Calculated properties

Formula & Space group & Case & Method & Remark & Result & experiment \\
\hline
CaIrO3-type Ga2O3 & Cmcm & - & DFT (PBE) & - & cell volume per atom 9.7 Å3/atom & Ga2O3 (C2/m): volume = 10.44 Å³/atom (273 K, diffraction) \\
GeSi3 & P3m1 & - & SevenNet-l3i5 (machine-learned potential) & - & cell volume per atom 21.2 Å3/atom & - \\
LaYNb2O8 & C2 & - & DFT (PBE) & doubtful & hole conductivity effective mass (directional harmonic mean) 1.774 m₀ & - \\
HfRuTi2O8 & C2/m & - & DFT (PBEsol) & - & electronic density of states near the Fermi level (within about 0.4 eV) 0.299 states/eV per atom; electron spin polarization in an energy window around E_F -60.20 %; largest on-site spin moment 1.340 μB & - \\
Ba2ScNbO6 & Pmm2 & - & DFT (r2SCAN) & - & computed lowest direct bandgap 1.554 eV & - \\
BaCd2S3 & Cmmm & 2 GPa & DFT (PBEsol) & - & electronic density of states near the Fermi level (within about 0.2 eV) 0.127 states/eV per atom & - \\
Mn2GeMoO7 & Cm & -1% isotropic strain within the (001) plane & DFT (PBEsol) & - & distance from Ge to its farthest first-shell neighbor 1.784 angstrom; strain along the (001) plane normal 1.070 % & - \\
L12 ScIn3 & - & - & SevenNet-0 (machine-learned potential) & - & longitudinal wave speed c_L in a polycrystal 3.199 km s⁻¹; polycrystalline shear wave velocity 1.033 km s⁻¹; Debye characteristic temperature from elastic data 122.4 K & - \\
SiO2 & Fd-3m & -1% biaxial strain in the (111) plane & PET-OMAD-S+D3(BJ) (machine-learned potential) & without LO-TO splitting & highest Γ-point phonon frequency 1213 cm^-1 & unstrained SiO2 (rutile (stishovite), P42/mnm): highest zone-centre phonon = 967 cm⁻¹ (Raman scattering) \\
blue gold (AuIn2) & - & - & MACE-MPA-0 (machine-learned potential) & - & G_VRH 16.58 GPa; VRH-averaged elastic modulus E 44.99 GPa; single-crystal elastic constant C11 75.22 GPa; single-crystal elastic constant C12 40.73 GPa; single-crystal elastic constant C44 16.16 GPa & - \\
Pt2GeSi & P2_1/m & - & DFT (PBEsol) & - & min. Pt–1NN distance 2.403 angstrom; distance from Pt to its farthest first-shell neighbor 3.074 angstrom & - \\
Cu3NbSe2S2 & Cmm2 & - & DFT (r2SCAN) & doubtful & CBM effective mass 1.11 m₀ & - \\
Nb4S3Te5 & Pm & - & r2SCAN+D3(BJ) & - & cell volume per atom 24.7 Å3/atom & - \\
Sb & Cmce & - & DFT (LDA) & - & electronic density of states near the Fermi level (within about 0.4 eV) 0.266 states/eV per atom; highest phonon frequency at q = 0 for the cell used in the calculation 156.1 cm^-1 & - \\
L12 Pt3In & - & - & MACE-MPA-0 (machine-learned potential) & without LO-TO splitting & highest Γ-point phonon frequency 162 cm^-1 & - \\
CrVO4 & Cmmm & P2/m symmetry prior to optimization & rSCAN & doubtful: it includes the strain energy of another functional's geometry & relative total energy (Cmmm phase taken as zero) 0.08 meV per atom & - \\